GaMgTlI2Br4 (C2) by PET-OMAD-S+D3(BJ) (machine-learned potential) (remark: without LO-TO splitting) => highest-frequency Γ mode without LO–TO splitting 261 cm⁻¹
HgCuAgSiS4 (I-4) by DFT (PBEsol) => incompressibility 77 GPa
BiLi4RbCsSb (Pmm2), P = 2 GPa by MS2 => average volume per atom 28.4 Å3/atom
Nb4TiTaSi4 (P4/m), (001) biaxial strain, ε_∥ = +1%, ε_⊥ = 0 by r2SCAN meta-GGA => electronic DOS in a window of about ±0.2 eV centered on the Fermi energy 0.516 states/eV per atom, elastic strain energy 4.795 meV per atom, half-trace of the in-plane stress tensor (compression negative) 4.711 GPa
Cd3Zn2Te5 (R3m), +3% uniaxial strain along [11-20] by PET-OMat-S (machine-learned potential) (remark: without LO-TO splitting) => highest-frequency Γ mode without LO–TO splitting 175 cm⁻¹
ZrHf3C2N2 (P4mm) by HSE06 hybrid DFT => ΔE_f -1.49 eV per atom
VAg3Te4 (P-43m), (110) biaxial strain, ε = +1% by PET-OMat-S (machine-learned potential) => lowest zone-centre optic mode frequency (negative when imaginary) 34.58 cm⁻¹
Bi2MgO6 (C2/m) by DFT-LDA => ΔE_f -1.13 eV per atom
CaCuAl (P4/nmm) by r2SCAN meta-GGA => average volume per atom 20.7 Å3/atom
orthorhombic CdP2 by PET-OMAD-S (machine-learned potential) => ΔE_f -0.12 eV per atom
CuNiScLa (Amm2) by r2SCAN meta-GGA => density ρ 6.199 g cm⁻³, average nearest-neighbor distance 2.676 Å, cell length a 4.318 Å, b lattice parameter 3.630 Å, c-axis lattice parameter 10.46 Å, mean Sc-site bond distance (CN = 7) 2.867 Å
AlB2-type CaSi2 by MACE-MPA-0 (machine-learned potential) (remark: without LO-TO splitting) => highest-frequency Γ mode without LO–TO splitting 364 cm⁻¹ [measured: CaSi2 (layered Zintl phase, R-3m): highest zone-centre phonon = 415 cm⁻¹ (powder, Raman spectroscopy)]
AlGa4N4Sb (Imm2) by HSE06 hybrid DFT => ΔE_f -0.28 eV per atom
Sc4Ga3N7 (R3m) by PET-OMat-S (machine-learned potential) => lowest zone-centre optic mode frequency (negative when imaginary) -110.2 cm⁻¹
chalcopyrite ZnSiAs2 (I-42d) by GW (G0W0 from PBEsol) => calculated min. direct gap 1.570 eV [measured: smallest direct gap = 2.13 eV (chalcopyrite, 298 K)]
BiSb3Se2Te4 (R3m) by r2SCAN+D3(BJ) (remark: without LO-TO splitting) => highest-frequency Γ mode without LO–TO splitting 183 cm⁻¹